Calculated properties

Al3In3N4P2 in Cm, No. 8 by LAK (remark: doubtful: it includes the strain energy of another functional's geometry) -> enthalpy of formation -0.51 eV per atom
Cu3Sr2O4I2 in I4/mmm, No. 139 by PW91 -> average volume per atom 20.7 Å3/atom
vacancy-ordered double perovskite cesium hexachloroplatinate(IV) in Fm-3m, No. 225 by PBE0@PBE -> calculated bandgap 4.16 eV [experiment: optical gap 2.16 eV (powder)]
HfSrSb2Te2 in P4mm, No. 99, under biaxial strain of -1.5% in the (100) plane by PET-OMAD-S+D3(BJ) (machine-learned potential) -> total energy per atom referenced to zero strain 2.760 meV atom⁻¹, half-trace of the in-plane stress tensor (compression negative) -1.153 GPa
TaVIr2 in P4/mmm by DFT (r2SCAN) -> density of electronic states g(E) within roughly 0.2 eV on either side of the Fermi level 0.838 states/eV per atom, average Fermi velocity 4.389 10⁵ m/s
ordered Ta0.5Nb0.5P in Cm, No. 8, under an applied pressure of 3 GPa by MS2 -> calculated bandgap 0.00 eV
SnPbSSe in P-6m2, No. 187, under an applied pressure of 1 GPa by r2SCAN+rVV10 -> lattice constant a 3.814 angstrom, c-axis lattice parameter 21.24 angstrom, volumetric mass density 5.424 g cm⁻³, average nearest-neighbor distance ⟨dNN⟩ 2.678 angstrom, d_min(Sn–first shell) 2.704 angstrom, longest Sn–neighbour distance in the first coordination sphere 2.704 angstrom
titanium palladium nickel silicide (Ti2PdNiSi4) in Pm, No. 6, under an applied pressure of 1.5 GPa by DFT-PBEsol -> lattice constant a 4.718 angstrom, b-axis lattice constant 3.702 angstrom, c-axis lattice parameter 6.275 angstrom, volumetric mass density 5.659 g cm⁻³, average nearest-neighbor distance ⟨dNN⟩ 2.397 angstrom, d_min(Si–first shell) 2.352 angstrom